crystal  symmetry  measured  theory  elastic shear modulus [GPa]  Young's modulus [GPa]
LaSc$_2$S$_4$  Pnma  -  DFT-r2SCAN  46  117
TaAu3  P4/nmm  -  DFT-r2SCAN  23  66
AgCrF6  P-1  -  DFT-r2SCAN  16  42
As$_{16}$Te$_3$  R$\bar{3}$m  -  r²SCAN+rVV10  25  62
Cu$_5$S$_4$  I$\bar{4}$2m  -  DFT-r2SCAN  29  80
Co$_5$Ir  C2/m  -  DFT-r2SCAN  103  266
RhAs$_2$O$_6$  P4$_2$/mnm  -  DFT-r2SCAN  97  253
Ni$_3$Sn$_4$  C2/m  shear modulus 50 GPa (293 K, from Young's modulus and Poisson's ratio measured in compression), Young's modulus 133.3 GPa (monoclinic)  DFT-r2SCAN  56  143